Calculated properties

rVV10 run on C14H16Ag2N6O8 in P-1, at 2 GPa finished: theoretical min. direct gap = 2.643 eV
B3PW91 run on B4BiAsSb2 in Amm2, -1.6% biaxial strain in the (001) plane finished: strong-absorption onset (α = 10 μm⁻¹) = 3.705 eV, reflectance (589 nm) = 28.41 %, n(589 nm) = 3.283, extinction coefficient κ (λ = 589 nm) = 0.009, n(193 nm) = 3.164, extinction coefficient κ (λ = 193 nm) = 3.548
HISS run on Mn2Au5Si in Pbam finished: theoretical band gap E_g = 0.0 eV
PBEsol+DMFT run on Mn3P in I-4 finished: largest long-lived d-shell local moment in the paramagnetic state = 0.743 μB, maximum instantaneous local moment of a d shell = 2.158 μB, quasiparticle mass enhancement 1/Z = 1.802
r2SCAN run on Rb2TlAs in Amm2 finished: ρ = 4.668 g/cm3, average nearest-neighbour interatomic distance = 3.223 angstrom, lattice parameter along the a axis = 4.418 angstrom, b lattice parameter = 5.450 angstrom, unit-cell parameter c = 13.30 angstrom, mean distance d_avg of the 15 nearest atoms from the Rb site = 4.135 angstrom
vdW-DF2 run on V3PdCu in I4mm, -1.5% biaxial strain in the (001) plane finished: density of states N(E) averaged over approximately E_F ± 0.2 eV = 0.937 states/eV per atom
r2SCAN run on MgLa2TaO6 in R-3, -1% biaxial strain in the (11-20) plane finished: unit-cell parameter c = 13.12 angstrom, ρ = 7.673 g/cm3, average nearest-neighbour interatomic distance = 2.104 angstrom, min. La–1NN distance = 2.414 angstrom, maximum distance from La to its first-shell neighbors = 2.430 angstrom, out-of-plane strain normal to (11-20) = 0.774 %
SOGGA run on V3Re2Al in P4/mmm (remark: doubtful: it includes the strain energy of another functional's geometry) finished: E_form = -0.3 eV per atom
r2SCAN run on Ga2Si2O7 in C2/m finished: theoretical min. direct gap = 4.485 eV
r2SCAN run on Pt2CoPdNi4Si4 in Pmm2 finished: ρ = 10.23 g/cm3, average nearest-neighbour interatomic distance = 2.288 angstrom
PET-OMat-S (machine-learned potential) run on TaMoB in Cmcm finished: E_form = -0.6 eV per atom
WC run on YNiIn5 in P4/mmm finished: density of states N(E) averaged over approximately E_F ± 0.2 eV = 0.464 states/eV per atom
PBEsol+DMFT run on Fe2Ni7 in P-62m, +2.4% biaxial strain in the (10-10) plane finished: largest long-lived d-shell local moment in the paramagnetic state = 2.486 μB, maximum instantaneous local moment of a d shell = 2.732 μB
vdW-DF2 run on Pt4Cu3AgSb8 in P-3m1 finished: theoretical band gap E_g = 0.0 eV
HSE06+D3(BJ) run on Pt3PdSe8 in R-3m (remark: doubtful: it includes the strain energy of another functional's geometry) finished: E_form = -0.4 eV per atom
PBEsol run on LaFe2Zn2C in P4/mmm (remark: doubtful: the cell is unstable against strain in DFT) finished: elastic stiffness coefficient c44 = 94.30 GPa, Poisson's ratio (Voigt–Reuss–Hill average) = 0.248, longitudinal sound velocity v_l (polycrystalline) = 5.857 km s⁻¹, transverse sound velocity v_t of the polycrystalline aggregate = 3.391 km s⁻¹, elastic-constant Debye temperature T_D = 466.7 K
LMBJ run on ordered Mg0.4Hg0.4Zn0.2S in R3m finished: harmonic average of the effective mass of holes over crystal directions = 0.572 m₀
PBEsol run on Co7In in Fm-3m finished: lattice parameter along the a axis = 7.162 angstrom, ρ = 9.536 g/cm3, average nearest-neighbour interatomic distance = 2.532 angstrom, min. In–1NN distance = 2.532 angstrom, maximum distance from In to its first-shell neighbors = 2.532 angstrom
MEAM (force field) run on V2Pd3 in I4/mmm finished: softest optical mode frequency at q = 0 (negative if unstable) = 101.0 cm^-1
r2SCAN+rVV10 run on C16H11ClO in P1 finished: theoretical band gap E_g = 2.3 eV
PBEsol run on ordered Hf0.25Ti0.75O2 in Cm, +1% biaxial strain in the (001) plane finished: volume = 12 Å³/atom
r2SCAN run on Fe3Si2 in R-3m (remark: doubtful: it includes the strain energy of another functional's geometry) finished: E_form = -0.2 eV per atom
MGGAC run on NbNi4Pd2Zn in P-4m2 finished: theoretical band gap E_g = 0.0 eV
HSE06 run on delafossite CuGaO2, +0.75% uniaxial strain along [11-20] finished: lattice parameter along the a axis = 2.985 angstrom, unit-cell parameter c = 17.16 angstrom, ρ = 6.190 g/cm3, average nearest-neighbour interatomic distance = 1.891 angstrom, min. Cu–1NN distance = 1.859 angstrom, maximum distance from Cu to its first-shell neighbors = 1.859 angstrom; vs lab value: unstrained CuGaO2 (R-3m): density = 6.034 g/cm³ (X-ray); unstrained CuGaO2 (R-3m): a = 3.028, c = 17.112 Å (diffraction)
HSE06 run on Cu2MnHfS4 in Fmm2 finished: magnetization M = 0.0 μB per atom
PBEsol run on InGaNSb in Pmmm finished: softest optical mode frequency at q = 0 (negative if unstable) = -295.7 cm^-1
PET-OMat-S (machine-learned potential) run on Y2TiCoSi2 in P-4m2 finished: softest optical mode frequency at q = 0 (negative if unstable) = 85.78 cm^-1
PET-OMAD-S (machine-learned potential) run on Pd8Sn2Bi in C2/m, +1.6% uniaxial strain along [100] finished: volume = 17 Å³/atom
RPA@r2SCAN run on CuPN2 in I-42d finished: E_form = -0.2 eV per atom
PET-MAD-S 1.6 (machine-learned potential) run on Ag2SiTe3 in Imm2, +1.5% uniaxial strain along [100] finished: strain-induced change in total energy = 0.458 meV atom⁻¹, uniaxial stress (tension positive) = 0.377 GPa
HSEsol run on Si-III finished: theoretical band gap E_g = 0.0 eV; vs lab value: band gap = 0.03 eV (far-infrared transmission)
PBEsol run on C40 TiSi2 in P6222, +1.5% uniaxial strain along [1-100], other dimensions held finished: density of states N(E) averaged over approximately E_F ± 0.2 eV = 0.405 states/eV per atom, strain-induced change in total energy = 3.213 meV atom⁻¹, uniaxial stress (tension positive) = 4.794 GPa